DFT results

## D022 VAl3 (space group I4/mmm), (100) surface, 7.5 Å film
r2SCAN results
calculated bandgap energy: 0.00 eV

## NaCrSe2 (space group R-3m), (11-20) surface, 5.7 Å film
PBE results
calculated bandgap energy: 0.00 eV

## ordered GaSe₀.₅S₀.₅ (space group R3m, rhombohedral), 2D slab, 4 layers
PBE+rVV10L results
calculated bandgap energy: 1.10 eV

## ordered Sn₀.₂₅Si₀.₇₅ (space group C2/m, monoclinic), (110) surface, 11.6 Å film, hydrogen-capped
PBE0@PBE results
calculated bandgap energy: 2.34 eV

## Fe3Pt, (111) film, about 9 Å thick, with Os for the outermost Fe
r2SCAN results
calculated bandgap energy: 0.00 eV

## Ga₂B₂SbP₃ (space group Fmm2, orthorhombic)
PBE results
calculated bandgap energy: 0.00 eV

## Sn₂SbCl (space group R3̄m, rhombohedral), (112̄0) surface, 4.5 Å film
HSE06 results
calculated bandgap energy: 0.95 eV

## ordered Ge₀.₇₅Sn₀.₂₅ (space group P3̄m1, trigonal), (101̄0) surface, 14.4 Å film, hydrogen-capped
PBEsol results
remark: doubtful: the gap is so narrow that the bands may be crossed or inverted
calculated bandgap energy: 0.12 eV

## FeSi-type RuGe, (001) surface, 4.9 Å film
PBE results
calculated bandgap energy: 0.00 eV
experimental value: bulk RuGe (B20 cubic, P213): band gap = 0.15 eV (ceramic, electrical resistivity)

## PbSiC₂ (space group P4̄m2, tetragonal)
HSE06 results
calculated bandgap energy: 1.85 eV

## Cs₂O (space group R3̄m, rhombohedral), (112̄0) surface, 10.7 Å film
LDA results
calculated bandgap energy: 0.50 eV
experimental value: Cs2O (R-3m): band gap = 2.0 eV (n-type)

## ordered Mg₀.₅Zn₀.₅F₂ (space group I4₁md, tetragonal)
HSE06@PBE results
calculated bandgap energy: 7.26 eV

## C (space group Fd-3m), (111) surface, 12.3 Å film, hydrogen-capped
optB88-vdW results
remark: doubtful
calculated bandgap energy: 4.66 eV
experimental value: bulk C (diamond, Fd-3m): band gap = 5.5 eV (300 K)

## RuB2 (space group Pmmn), (100) surface, 8.5 Å film
r2SCAN+D3(BJ)-ATM results
calculated bandgap energy: 0.00 eV
experimental value: bulk RuB2 (Pmmn): band gap = 0 eV (a metal, no gap)

## MgGeN₂ (space group P3m1, trigonal)
HSE06@PBE results
calculated bandgap energy: 1.47 eV
experimental value: MgGeN2 (Pna21): band gap = 4.28 eV (film, optical transmittance)

## BaCl2, (10-10) film, about 14 Å thick, with I for the outermost Cl
PBE+D3(BJ) results
calculated bandgap energy: 3.59 eV

## CuPt-ordered In₀.₅Ga₀.₅P
LDA results
calculated bandgap energy: 0.37 eV
experimental value: band gap = 1.85 eV (CuPt-ordered, 298 K, ordered alloy, smallest gap observed)

## ordered Zr₀.₅Hf₀.₅SiO₄ (space group Cmmm, orthorhombic)
HSEsol results
calculated bandgap energy: 3.18 eV

## Sb₂Y₃Al₃N₈ (space group Pm, monoclinic)
HSE06@PBE results
calculated bandgap energy: 0.95 eV

## InLiTe₂ (space group P3m1, trigonal), (112̄0) surface, 9.0 Å film
PBEsol results
calculated bandgap energy: 1.08 eV
experimental value: bulk InLiTe2 (chalcopyrite, I-42d): band gap = 1.46 eV

## Li4ClF3 (space group Pm-3m)
PBEsol results
calculated bandgap energy: 7.41 eV

## MgGeAs₂ (space group Pna2₁, orthorhombic), (010) surface, 4.2 Å film
HSE06@PBE results
calculated bandgap energy: 1.95 eV

## ordered Al₀.₅In₀.₅I₃O₉ (space group P3, trigonal)
LDA results
calculated bandgap energy: 3.06 eV

## monoclinic NaN₃
LDA results
calculated bandgap energy: 3.79 eV